C15 KBi$_2$ was studied in SCAN, where its theoretical band gap equals 0.00 eV. When it is measured, the band gap is 0 eV (a metal, no gap).

Within DFT-PBEsol, CaCN$_2$ (R$\bar{3}$m, no. 166) is found to have a bulk modulus of 75 GPa.